Task: estimate the DFT-PBEsol result for rhombohedral ordered Ta$_{0.6}$Nb$_{0.4}$ (space group R-3m) (remark: without LO-TO splitting).
Answer: highest optical phonon frequency at Γ 187 1/cm

Q: What does DFT (LDA) give for cubic Zr$_3$ScN (space group Pm-3m)?
A: The computed band gap is 0.00 eV.

Task: estimate the RS-DDH result for monoclinic Tl$_2$YScTe$_3$S (space group Pm).
Answer: computed band gap 1.28 eV

Task: estimate the DFT-PBEsol result for Cu2PbGeCl6 (space group R-3).
Answer: CBM effective mass 0.51 m₀

Q: What does hybrid DFT (HSE06) give for monoclinic Sn$_3$Se$_2$I$_2$ (space group C2/m)?
A: The computed band gap is 0.88 eV.

Q: What does revPBE0 give for SrZrAs2O8 (space group C2/m) (at 12 GPa)?
A: The computed band gap is 6.41 eV.

Task: estimate the PET-MAD-S 1.6 (machine-learned potential) result for hexagonal SnPtLa (space group P-6m2) (-2.4% isotropic strain within the (11-20) plane).
Answer: volume per atom 24.9 Å3/atom
Measurements on unstrained SnPtLa (Pnma) find a volume of 23.63 Å³/atom (diffraction).

Task: estimate the DFT (r2SCAN) result for hexagonal VTaB$_4$ (space group P6/mmm) (1:1 superlattice) (remark: doubtful: two programs disagree under PBEsol).
Answer: ρ$_{ab}$ (phonon-limited, 300 K) 10.25 μΩ cm, phonon-limited electrical resistivity ρ$_c$ at 300 K 12.88 μΩ cm and electron-phonon coupling parameter 0.515

Q: What does DFT (r2SCAN) give for trigonal Cd$_3$Pd$_2$ (space group P-3m1)?
A: The E$_f$ is -0.34 eV atom⁻¹.

Task: estimate the DFT-PBEsol result for tetragonal SnIn (space group P4/mmm) (ε_[100] = +2%, uniaxial) (remark: doubtful: the k-mesh, or the interpolation on it, may be too coarse; without LO-TO splitting).
Answer: highest optical phonon frequency at Γ 96 1/cm

Q: What does DFT (r2SCAN) give for cubic AlAu$_2$Ti (space group Fm-3m) (cell parameters taken from TiAu$_2$In) (remark: doubtful: the average over energy may be far from the value at the Fermi level itself, and can even change the other way)?
A: The average DOS within approximately ±0.2 eV of the Fermi level is 0.512 states/eV per atom.

Q: What does hybrid DFT (HSE06) give for Sn3Si2C3 (space group Fmm2)?
A: The computed band gap is 0.00 eV.